First-principles data

crystal & symmetry & system & theory & remark & result & experiment \\
\hline
Ca$_2$MgN$_2$ & C2/m, No. 12 & - & optB88-vdW & - & calculated direct gap E$_g$,dir 0.387 eV & - \\
ordered Mg$_{0.5}$Cd$_{0.5}$O & I-42d, No. 122 & - & HSE06 & - & calculated direct gap E$_g$,dir 2.663 eV; hole effective mass (harmonic mean over directions) 1.250 m0 & - \\
MgZn3O4 & R-3m & - & N12-SX & - & calculated direct gap E$_g$,dir 3.430 eV & Mg0.25Zn0.75O (alloy, wurtzite, P63mc): band gap = 3.8 eV (film, 300 K, optical absorption) \\
hexagonal CdTe & - & at a pressure of 8 GPa & TASK & - & calculated direct gap E$_g$,dir 2.414 eV & CdTe (P63mc): band gap = 1.47 eV (film, UV-Vis absorption) \\
wurtzite BeO & P63mc & - & r2SCAN0 & - & calculated direct gap E$_g$,dir 10.84 eV & band gap = 10.59 eV (wurtzite) \\
TeOCl$_2$ & Pca2$_1$, No. 29 & - & HSE06+D3(BJ) & doubtful: it relaxed to a cell whose proportions differ from the given one's by over 8% & calculated direct gap E$_g$,dir 4.083 eV & - \\
Ga$_3$AlP$_2$Sb$_2$ & Pmm2, No. 25 & - & optPBE-vdW & doubtful: the gap is so narrow that the bands may be crossed or inverted & calculated direct gap E$_g$,dir 0.140 eV & - \\
MgGa2Se3Te & P1 & - & DD-RSH-CAM & - & calculated direct gap E$_g$,dir 2.921 eV & - \\
Mg$_2$Al$_2$S$_3$Te$_2$ & P-3m1, No. 164 & under biaxial strain of -2.4% in the (0001) plane & r2SCAN+D3(BJ) & - & calculated direct gap E$_g$,dir 3.258 eV & - \\
PtHgF₆ & R3̄, no. 148 & - & HSE06 & - & calculated direct gap E$_g$,dir 3.856 eV & - \\
Ba$_2$Sb$_2$O$_5$ & P2$_1$/c, No. 14 & - & DD-PBE0 & - & calculated direct gap E$_g$,dir 3.248 eV & - \\
HgMg3Te4 & Amm2 & - & r2SCAN+D4 & - & calculated direct gap E$_g$,dir 1.325 eV & - \\
Cs$_2$CdSnBr$_6$ & Fm-3m, No. 225 & lattice parameters set to Cs$_2$CdSnCl$_6$ values & r2SCANh & - & calculated direct gap E$_g$,dir 2.684 eV & - \\
KNa$_2$Sc$_3$Se$_6$ & Cm, No. 8 & - & LAK & - & calculated direct gap E$_g$,dir 2.459 eV & - \\
ZnHfN$_2$ & P3m1, No. 156 & uniaxially strained by +4.5% along [0001], zero transverse strain & HSE06 & - & calculated direct gap E$_g$,dir 3.071 eV & - \\
Ba$_6$HfO$_8$ & Fm-3m, No. 225 & - & r²SCAN & - & calculated direct gap E$_g$,dir 2.797 eV & - \\
CdPb2S3 & Immm & - & LAK & - & calculated direct gap E$_g$,dir 1.946 eV & - \\
KNO$_3$ & R3m, No. 160 & under biaxial strain of +1% in the (10-10) plane & r2SCAN+D3(BJ) & - & calculated direct gap E$_g$,dir 3.524 eV & - \\
SnPbZn$_2$SeTe$_3$ & Pm, No. 6 & - & PBEsol & doubtful: the gap is so narrow that the bands may be crossed or inverted & calculated direct gap E$_g$,dir 0.353 eV & - \\
Cs2La2SSe3 & P3m1 & -0.75% biaxial strain in the (0001) plane & BLYP & - & calculated direct gap E$_g$,dir 2.546 eV & - \\
ordered Ba$_{0.25}$Sr$_{0.75}$O & Pm-3m, No. 221 & at a pressure of 8 GPa & LDA & - & calculated direct gap E$_g$,dir 2.069 eV & - \\
GeC & P42/mnm & on the lattice of SiC & HSE06 & - & calculated direct gap E$_g$,dir 3.532 eV & - \\
stannite CuZn2InS4 & I-42m & +0.8% uniaxial strain along [110] & HSE06 & - & calculated direct gap E$_g$,dir 2.042 eV; E(ε) − E(0) 0.344 meV/atom; uniaxial stress (tension positive) 0.660 GPa & - \\
KLa$_2$NbO$_6$ & C2/m, No. 12 & under biaxial strain of +1% in the (001) plane & HSEsol & - & calculated direct gap E$_g$,dir 5.264 eV; E(ε) − E(0) 2.003 meV/atom; average in-plane normal stress (+ tensile, − compressive) 2.064 GPa & - \\
Rb2AuCuSe2 & C2/m & +1% uniaxial strain along [100] & HSE06 & - & calculated direct gap E$_g$,dir 2.380 eV & - \\
CuTlI$_4$ & I-4, No. 82 & - & r2SCAN+D3(BJ) & - & calculated direct gap E$_g$,dir 0.576 eV & - \\
Ba$_2$AlNbO$_6$ & Fm-3m, No. 225 & at a pressure of 6 GPa & LDA & - & calculated direct gap E$_g$,dir 3.025 eV & - \\
Ba2TiS2Se2 & I4/mmm & on the lattice of Ba2HfS2Se2 & TASK & - & calculated direct gap E$_g$,dir 0.513 eV & - \\
L-Mg$_2$NF & - & under biaxial strain of -2% in the (110) plane & HSE06@PBE & - & calculated direct gap E$_g$,dir 3.703 eV & - \\
CsRbS & P4$_2$/mmc, No. 131 & - & MN15-L & - & calculated direct gap E$_g$,dir 1.161 eV & - \\
K$_2$MgZnSTe$_2$ & Cm, No. 8 & lattice parameters set to K$_2$ZnCdSTe$_2$ values & DD-r2SCANH & - & calculated direct gap E$_g$,dir 3.736 eV & - \\
Ga$_3$Al$_2$P$_2$Sb$_3$ & R3m, No. 160 & - & HSE06 & - & calculated direct gap E$_g$,dir 0.800 eV & - \\